DFT results

Within PBEsol, trigonal TiO₂ (space group No. 154) (+0.75% biaxial strain in the (0001) plane) is found to have an average electron effective mass of 1.15 mₑ. In experiments on unstrained TiO2 (anatase, I41/amd), the electron mass is 1 m_e (smallest effective mass, slightly oxygen-deficient).
MgZn4O5 (space group Cm) (-3.6% biaxial strain in the (100) plane) was studied in LDA (remark: doubtful: the differences between the cells may be largely numerical noise or rounding), where its average electron effective mass equals 0.19 mₑ.
Within PBE, rhombohedral AgNO₃ (space group No. 167) (remark: doubtful) is found to have an average electron effective mass of 3.23 mₑ.
Within r2SCAN+D3(BJ), orthorhombic AlB₃N₄ (space group No. 44) (at 4.5 GPa) is found to have an average electron effective mass of 0.52 mₑ.
Within revPBE, trigonal ZrSi₃C₄ (space group No. 156) is found to have an average electron effective mass of 1.30 mₑ.
monoclinic Ag₂CO₃ (space group No. 11) was studied in r²SCAN, where its average electron effective mass equals 0.72 mₑ.
monoclinic ordered W₀.₅Mo₀.₅O₃ (space group No. 6) (+3.6% biaxial strain in the (001) plane) was studied in rev-vdW-DF2 (remark: doubtful), where its average electron effective mass equals 1.30 mₑ.
Within PBEsol, orthorhombic InAsF₄ (space group No. 65) is found to have an average electron effective mass of 0.59 mₑ.
Within LDA, WS2 (space group P63/mmc) (+2.4% biaxial strain in the (0001) plane) is found to have an average electron effective mass of 0.42 mₑ.
Within LDA, hexagonal ZnS is found to have an average electron effective mass of 0.16 mₑ. Experiment gives it an electron mass of 0.28 m_e (experimental value quoted from Madelung's 1992 compilation).
YScAlN3 (space group Imm2) was studied in mBJ (remark: doubtful), where its average electron effective mass equals 0.40 mₑ.
orthorhombic ordered SrHf₀.₅Ti₀.₅O₃ (space group No. 38) (-1.5% biaxial strain in the (001) plane) was studied in GLLB-SC (remark: doubtful), where its average electron effective mass equals 2.40 mₑ.
rhombohedral ordered Cd₀.₅Zn₀.₅SiO₃ (space group No. 146) was studied in RPBE+D3, where its average electron effective mass equals 0.32 mₑ.
trigonal ordered MoSe₁.₅Te₀.₅ (space group No. 156) (+1.6% biaxial strain in the (0001) plane) was studied in rev-vdW-DF2, where its average electron effective mass equals 0.70 mₑ.
orthorhombic Zr₂PbSnO₆ (space group No. 25) (+0.75% uniaxial strain along [010]) was studied in PBE, where its average electron effective mass equals 0.37 mₑ.
trigonal Be₃Cd₃S₄Se₂ (space group No. 156) was studied in PBE, where its average electron effective mass equals 0.21 mₑ.
Within PBEsol, a sheet of ZrSSe (+0.5% biaxial strain in its plane) is found to have an average electron effective mass of 0.41 mₑ.
Within PW91, cubic TiBaO₃ (+5.4% shear strain between [110] and [001]) is found to have an average electron effective mass of 0.56 mₑ. Measurements on unstrained TiBaO3 (P4mm) find an electron mass of 6.5 m_e.
Within PBEsol, 15R-SiC (-0.5% uniaxial strain along [0001]) is found to have an average electron effective mass of 0.35 mₑ. As measured, unstrained SiC (15R, R3m) has an electron mass of 1 m_e.
rhombohedral GaSc₃O₆ (space group No. 146) (+3.6% uniaxial strain along [1-100]) was studied in LDA (remark: doubtful), where its average electron effective mass equals 1.98 mₑ.
orthorhombic ordered Ba₀.₅Sr₀.₅ZrO₃ (space group No. 25) was studied in PW91, where its average electron effective mass equals 0.59 mₑ.
A two-dimensional structure of CaH₄ZnO₄ (-1% biaxial strain in its plane) was studied in PBE, where its average electron effective mass equals 0.62 mₑ.
Within PBE, monoclinic ordered In₀.₇₅Ga₀.₁₂₅Al₀.₁₂₅N (space group No. 6) (at 12 GPa) (remark: doubtful: the gap is so narrow that the bands may be inverted) is found to have an average electron effective mass of 0.05 mₑ.
Within GLLB-SC, chalcopyrite CuBS₂ (+1.2% biaxial strain in the (001) plane) is found to have an average electron effective mass of 0.42 mₑ.